When AlTaO4 (C2/m) is measured, the volume is 11.73 Å³/atom (diffraction). At the PBE+U level, AlTaO$_4$ (P$\bar{4}$m2, No. 115) shows a V/N of 10.1 Å³/atom.